In the lab, ZrTiO4 (orthorhombic alpha-PbO2 type, disordered, Pbcn) shows a formation enthalpy of -2015 kJ/mol, or -3.481 eV/atom (powder, 298 K, oxide-melt solution calorimetry with tabulated oxide enthalpies). LAK predicts that zirconium titanate (P2/c) (remark: doubtful: it includes the strain energy of another functional's geometry) has a formation energy per atom of -3.59 eV/atom.

DFT (LDA) predicts that W3Ta2S8Se2 (Cm) (remark: doubtful: it includes the strain energy of another functional's geometry) has a formation energy per atom of -1.01 eV/atom.

Measurements on SrSiO3 (C2/c) find a formation enthalpy of -1601 kJ/mol, or -3.319 eV/atom (298 K). hybrid DFT (HSE06) predicts that alpha-strontium metasilicate has a formation energy per atom of -3.13 eV/atom.

optB88-vdW predicts that Rh3V2Mg (P4/mmm) (remark: doubtful: it includes the strain energy of another functional's geometry) has a formation energy per atom of -0.39 eV/atom.

PET-OMat-S (machine-learned potential) predicts that Sn6Rh4La (I-42m) has a formation energy per atom of -0.60 eV/atom.

DFT (PBEsol) gives Cu4FeSe3S (Cm) a formation energy per atom of -0.19 eV/atom.

rSCAN gives Ga3InAs4 (Pm-3m) (remark: doubtful: it includes the strain energy of another functional's geometry) a formation energy per atom of -0.03 eV/atom.

rVV10 gives NbS2F2 (P-1) a formation energy per atom of -1.98 eV/atom.

HSE06+D3(BJ) gives Nb3TiS8 (P-3m1) (remark: doubtful: it includes the strain energy of another functional's geometry) a formation energy per atom of -1.28 eV/atom.

Experiment gives MnSO4 (Cmcm) a formation enthalpy of -1.816 eV/atom (291 K). DFT (LDA) gives α-manganous sulfate (remark: doubtful: it includes the strain energy of another functional's geometry) a formation energy per atom of -1.69 eV/atom.

r2SCAN+SOC predicts that Ta2Mo3 (P4/mmm) (remark: doubtful: it includes the strain energy of another functional's geometry) has a formation energy per atom of -0.18 eV/atom.

rev-vdW-DF2 gives LaHBr2 (P6_3/mmc) a formation energy per atom of -1.83 eV/atom.